First-principles data

| Crystal | Symmetry | System | Functional | Remark | Result | lab value |
|---|---|---|---|---|---|---|
| GeSc2SeTe3 | Imm2 | - | HSE06 | - | computed band gap 0.8 eV | - |
| GaSe | - | isolated sheet | HSE06 | - | ionization potential 6.2 eV | - |
| ordered MgSe₀.₄Te₀.₆(100) | C2/m | thickness t = 4.6 Å | r²SCAN | - | surface energy 0.3 J/m² | - |
| SrPd2Ge2 | I4/mmm | - | WC | - | density of states within about 0.2 eV of the Fermi level 0.549 states/eV per atom | - |
| InBP₂(11-20) | R3m | thickness t = 5.4 Å | PBEsol | - | ionization potential 4.3 eV | - |
| Co₂ZrSi₂ | I4/mmm | Mn_{Co} defect, substituted fraction x = 1/10 | PET-OMat-S (machine-learned potential) | - | substitution energy 0.6 eV | - |
| ordered Sn₀.₁₂₅Si₀.₃₇₅Ge₀.₅ | R3m | - | GFN1-xTB (tight binding) | - | density of states within about 0.4 eV of the Fermi level 0.083 states/eV per atom | - |
| TaIrSi | Pnma | - | MACE-MPA-0 (machine-learned potential) | - | volume 15 Å³ per atom | volume 14.64 Å³/atom (diffraction) |
| Li₈Ag₄BiSb₃ | P-43m | - | r²SCAN | doubtful: the cell and its end members may not have kept one structure | energy of mixing from Li2AgBi and Li2AgSb in the F-43m structure 1.498 meV/atom | - |
| Sc4YN5 | C2/m | (100) surface, 18.8 Å film | HSE06 | - | computed smallest direct gap 1.194 eV | - |
| Bi₂Sb₂As₂Se₂Te₇ | - | isolated sheet | PBE | - | lattice constant a 4.208 Å; lattice constant b 11.21 Å; height between the outermost atoms 7.405 Å | - |
| NaMnAs | P4/nmm | Na_{As}× defect, 24-atom supercell | LDA | - | net spin moment of the cell 0.000 μB; largest spin moment on one atom 3.891 μB | - |
| TiTaNbC₃ | P3m1 | - | PBEsol | - | energy of formation -0.8 eV per atom | - |
| ordered Ga₀.₂Al₀.₈P(11-20) | R3m | thickness t = 5.8 Å | r²SCAN | - | electron affinity 5.1 eV | - |
| ordered Hf₀.₅Zr₀.₅O₂(110) | I4₁/a | thickness t = 3.6 Å | PBEsol | - | surface energy 1.0 J/m² | - |
| Zn6AlGa3O12 | Pm | - | LDA | - | volume 11 Å³ per atom | - |
| Si₄Ge₂CSn | Pm | - | PET-MAD-S 1.6 (machine-learned potential) | - | bulk modulus 82 GPa | - |
| Y₃LuAl₂O₉ | P31m | - | RPBE | - | mean electron mass 0.43 electron masses | - |
| AlBN2 | P-4m2 | neutral B vacancy, 64-atom cell, from the pure elements | SevenNet-0 (machine-learned potential) | - | defect formation energy 6.0 eV | - |
| In₂GaP₃ | I-4m2 | - | SevenNet-0 (machine-learned potential) | - | volume 24 Å³ per atom | - |
| ordered Ge₀.₁₂₅Si₀.₈₇₅ | Pm | Sn_{Ge} defect, substituted fraction x = 1/4 | PET-OMAD-S (machine-learned potential) | - | substitution energy 0.5 eV | - |
| W₂MoS₅Se | Cm | - | PBE+D3(BJ) | doubtful | mean electron mass 0.62 electron masses | - |
| TiTaAl₄(100) | P2/m | thickness t = 18.1 Å | PBE | - | density of states within about 0.2 eV of the Fermi level 0.433 states/eV per atom | - |
| Be₂ZnCdO₄ | Pm | - | PBEsol | - | mean electronic relative permittivity 4.409 | - |